DFT results

crystal  space group  functional  result  experiment
BiNbO4  I41/a  r2SCAN+D3(BJ)-ATM  mean atomic volume 13.3 Å³/atom  BiNbO4 (P-1): volume 13.55 Å³/atom (diffraction)
orthorhombic W2Cr3Mo  #38  DFT (PBEsol)  lowest q = 0 optical phonon frequency ν_opt (minus sign if imaginary) 135.4 1/cm  -
tetragonal SnHg2ZnTe4  #115  r2SCAN+rVV10+SOC  enthalpy of formation -0.16 eV atom⁻¹  -
tetragonal Cd4HgSeTe4  #82  Stillinger-Weber (force field)  G_Hill 20.39 GPa; aggregate Young's modulus Y (VRH) 53.08 GPa; elastic stiffness c11 68.55 GPa; elastic stiffness c12 31.13 GPa; elastic stiffness c13 33.91 GPa; elastic stiffness c33 65.96 GPa  -
hexagonal BaZrAs2  #194  WC  enthalpy of formation -1.13 eV atom⁻¹  -
rhombohedral CdZnTe2  #160  bond-order (force field)  mean atomic volume 30.7 Å³/atom  -
tetragonal CdAc2O4  #139  DFT (PBEsol)  lowest q = 0 optical phonon frequency ν_opt (minus sign if imaginary) -131.0 1/cm  -
tetragonal LiY2AuO2Te2  #115  revTPSS  electron effective mass m* 0.75 mₑ  -